| Compound | Space group | System | Functional | Volume [Å³ per atom] | experiment |
|---|---|---|---|---|---|
| CuGe3Te4 | Cmmm, #65 | under an applied pressure of 4 GPa | DFT (PBE) | 23.6 | - |
| ordered InGa0.5Al0.5S3 | P-6m2, #187 | under an applied pressure of 1 GPa | PET-OMAD-S (machine-learned potential) | 20.4 | - |
| ZnO | - | (11-20) in-plane biaxial strain of +1.5% | rigid-ion Morse (force field) | 11.8 | unstrained ZnO (P63mc): volume = 11.90 Å³/atom (293 K, diffraction) |
| ZrNbGe2 | Immm, #71 | - | DFT (PBEsol) | 17.5 | - |
| beta-quartz SiO2 | - | - | PBE+D3(BJ) | 13.8 | volume = 13.23 Å³/atom (diffraction) |
| CoZnAsBr | R3m, #160 | - | PET-MAD-S 1.6 (machine-learned potential) | 20.7 | - |
| rock-salt CeO | - | (111) in-plane biaxial strain of -1% | SevenNet-0 (machine-learned potential) | 15.3 | - |
| MnFePtNi5 | P4/mmm, #123 | (100) in-plane biaxial strain of -2% | PET-OMat-S (machine-learned potential) | 11.5 | - |
| Y2Sc3N5 | C2/m | +2% biaxial strain in the (100) plane | PET-MAD-S 1.6+D3(BJ) (machine-learned potential) | 13.0 | - |
| Zn2ScAl3O8 | R-3m, #166 | - | DFT (PBEsol) | 10.0 | - |
| SnSi2CO8 | C2, #5 | - | DFT (PBEsol) | 12.0 | - |
| InAgSi2O6 | I-42m, #121 | under an applied pressure of 4 GPa | DFT (PBE) | 9.4 | - |
| ZrRu3C | Pm-3m, #221 | - | PET-OMat-S (machine-learned potential) | 13.7 | - |
| Ga4Al2P3As3 | P3m1 | - | DFT (PBE) | 22.2 | - |
| LuGaO3 | P63cm | - | DFT (PBEsol) | 11.8 | - |
| ordered Mg0.5Zn0.5SiN2 | Pc, #7 | [010] axis strained uniaxially by +1.2% | PET-OMat-S (machine-learned potential) | 10.8 | - |